Calculated properties

formula & method & volume [Å³ per atom] & lab value \\
\hline
matlockite-type BaFCl & PET-OMat-S (machine-learned potential) & 24 & volume 23.56 Å³/atom (diffraction) \\